Computed values

crystal; symmetry; theory; result; measured
Sr₃GaSb; C2/m; HSE06 hybrid DFT; theoretical bandgap 0.00 eV; -
NaAlOS; Pmc21; r2SCAN meta-GGA; "modulus of the aluminum nuclear quadrupole coupling e²Qq/h 10.0 MHz; highest-frequency Al NQR line 2.94 MHz; zz component of the O electric-field-gradient tensor in its principal axis system 3.77 ×10²¹ V/m²; EFG asymmetry parameter η at the O site 0.65; modulus of the oxygen nuclear quadrupole coupling e²Qq/h 2.33 MHz; highest-frequency O NQR line 0.654 MHz"; -
Na₉Sn₄; P6₃/mmc; r2SCAN meta-GGA; cell volume per atom 27.9 Å^3/atom; Na9Sn4 (Cmcm): volume = 28.99 Å³/atom (diffraction)
ZrTi2Co3; P4/mmm; r2SCAN meta-GGA; magnetization M 0.47 μB per atom; -
RbUTiO₅; C2/c; r²SCAN+U; U spin moment magnitude (with SOC) 0.83 Bohr magnetons; -
Ba₇PdBi₂O₂; I4/mmm; r²SCAN+rVV10; "average Bader volume per Ba atom 29.4 Å³; average Bader volume per Pd atom 47.0 Å³; average Bader volume per Bi atom 60.9 Å³; average Bader volume per O atom 16.1 Å³"; -
Fe15GaGe4; P4/mmm; r2SCAN meta-GGA; "stiffness coefficient c11 211 GPa; stiffness coefficient c12 138 GPa; stiffness coefficient c13 142 GPa; stiffness coefficient c33 213 GPa; stiffness coefficient c44 115 GPa; stiffness coefficient c66 112 GPa"; -
TlScSiS4; P21/m; r2SCAN meta-GGA; "b-axis hole mass mh,b 0.52 m₀; hole effective mass at 17° from [101] 8.2 m₀; hole effective mass at 2° from [101̄] 13 m₀"; -
Ba₄SbSe₂Br; I4/mmm; r²SCAN+rVV10; cell volume per atom 38.5 Å^3/atom; -
Pu2RuAg; P4/mmm; r2SCAN meta-GGA; "n(Pu 6d) per atom summed over filled states 2.3; occupied Pu 6d band center relative to the Fermi level -2.27 eV; n(Pu 5f) per atom summed over filled states 5.4; occupied Pu 5f band center relative to the Fermi level -1.03 eV; n(Ru 4d) per atom summed over filled states 7.2; occupied Ru 4d band center relative to the Fermi level -2.30 eV"; -
Pd₆Cu₅Se; Immm; r2SCAN meta-GGA; DOS at the Fermi level 0.32 per eV per atom; -
NaLi2Np3S6; C2/m; r2SCAN meta-GGA; "theoretical Eg^dir 0.36 eV; theoretical E_gap with SO coupling 0.05 eV"; -
Bi₆Ti₃MoO₁₈; P1; r2SCAN meta-GGA; "theoretical direct-gap volume deformation potential aV 4.03 eV; bulk modulus B 71.2 GPa"; -
wendwilsonite (Ca₂Mg(AsO₄)₂·2H₂O); -; r2SCAN meta-GGA; "modulus of the magnesium nuclear quadrupole coupling e²Qq/h 6.29 MHz; highest-frequency Mg NQR line 1.88 MHz; zz component of the As electric-field-gradient tensor in its principal axis system -3.36 ×10²¹ V/m²; EFG asymmetry parameter η at the As site 0.64; modulus of the arsenic nuclear quadrupole coupling e²Qq/h 25.3 MHz; highest-frequency As NQR line 13.5 MHz"; -
Cs₂ZnGe₂O₆; C222₁; HSE06 hybrid DFT; "theoretical Eg^dir 4.91 eV; theoretical E_gap with SO coupling 4.91 eV"; -
SrRh₂SnSb; P4/nmm; r2SCAN meta-GGA; "minimum rhodium–antimony bond distance d_min 2.63 Å; minimum rhodium–tin bond distance d_min 2.65 Å; minimum strontium–rhodium bond distance d_min 3.47 Å"; -